First-principles data

Ti2W10Al3Cu (Fmm2) / SevenNet-0 (machine-learned potential) / atomic volume 15 Å^3/atom
Zr6C3N2 (No. 12) / r2SCAN / atomic volume 14 Å^3/atom
PbO (No. 225) / WC / atomic volume 18 Å^3/atom [experiment: PbO (P4/nmm): volume 19.84 Å³/atom (diffraction)]
CdCaOS (No. 25) / MACE-MPA-0 (machine-learned potential) / atomic volume 19 Å^3/atom
FeLaBaO4 (No. 107) / r2SCAN / atomic volume 15 Å^3/atom
Hg3BeTe4 (No. 121) / rMS-RPBEl / atomic volume 32 Å^3/atom
Zr4I4BrCl3 (P1) / PET-OMat-S+D3(BJ) (machine-learned potential) / atomic volume 28 Å^3/atom
ZnCuPt2 (No. 166) / PBEsol / atomic volume 14 Å^3/atom
CdNa2SiSe3S (No. 8) / AM05 / atomic volume 23 Å^3/atom
Rb3O4F (I4/mmm) / SevenNet-l3i5 (machine-learned potential) / atomic volume 22 Å^3/atom
MoZr5 (No. 123) / PBEsol / atomic volume 21 Å^3/atom
HgZn2S3 (Cmc21) / Stillinger-Weber (force field) / atomic volume 22 Å^3/atom
CdPd3 (No. 221) / SevenNet-l3i5 (machine-learned potential) / atomic volume 16 Å^3/atom
SrAs (No. 187) / PET-OMat-S (machine-learned potential) / atomic volume 32 Å^3/atom
Na3LiC2O6 (P-6m2) / PBEsol / atomic volume 12 Å^3/atom
Ni2PtPdHf4Si4 (No. 6) / MACE-MPA-0 (machine-learned potential) / atomic volume 17 Å^3/atom
Au5Lu3 (No. 189) / r2SCAN / atomic volume 21 Å^3/atom
PtIr5 (No. 123) / r2SCAN / atomic volume 14 Å^3/atom
KRbCl2 (No. 225) / HSE06 / atomic volume 30 Å^3/atom
PdBaSiGe2 (No. 107) / MACE-MPA-0 (machine-learned potential) / atomic volume 22 Å^3/atom
NiAlNO (P4/nmm) / PBEsol / atomic volume 10 Å^3/atom
ReB2-type RuB2 / PET-OMAD-S (machine-learned potential) / atomic volume 9 Å^3/atom [experiment: RuB2 (Pmmn): volume 8.97 Å³/atom (diffraction)]
CoZrSi (No. 11) / MACE-MPA-0 (machine-learned potential) / atomic volume 15 Å^3/atom
Ti2Rh8Zn3InGa2 (I4/mmm) / PBEsol / atomic volume 14 Å^3/atom